AlAuSc in P-62c, #190, +1.6% biaxial strain in the (10-10) plane by DFT-PBEsol -> cell volume per atom 18.4 Å³ per atom
Al<sub>2</sub>Co<sub>4</sub>MoTa in P4/mmm, #123, +1.5% biaxial strain in the (001) plane by MACE-MPA-0 (machine-learned potential) -> cell volume per atom 12.8 Å³ per atom
Ni<sub>7</sub>W in I4/mmm, #139 by MACE-MPA-0 (machine-learned potential) -> cell volume per atom 11.5 Å³ per atom
As<sub>3</sub>RbZn<sub>4</sub> in P4/mmm, #123, +1% biaxial strain in the (001) plane by DFT (LDA) -> cell volume per atom 20.9 Å³ per atom [lab value: unstrained As3RbZn4 (P4/mmm): volume 22.52 Å³/atom (200 K, diffraction)]
GeNiSn<sub>2</sub>Sr in I4mm, #107 by DFT-HSE06 -> cell volume per atom 22.5 Å³ per atom
CdPt<sub>5</sub> in Cmmm, #65 by TM -> cell volume per atom 15.6 Å³ per atom
BiTaO<sub>4</sub> (bismuth orthotantalate) in I4<sub>1</sub>/amd, #141 by PET-MAD-S 1.6 (machine-learned potential) -> cell volume per atom 15.6 Å³ per atom [lab value: BiTaO4 (Pnna): volume 13.72 Å³/atom (diffraction)]
Ni2AsI in R3m, at 1 GPa by r2SCAN+rVV10 -> cell volume per atom 19.6 Å³ per atom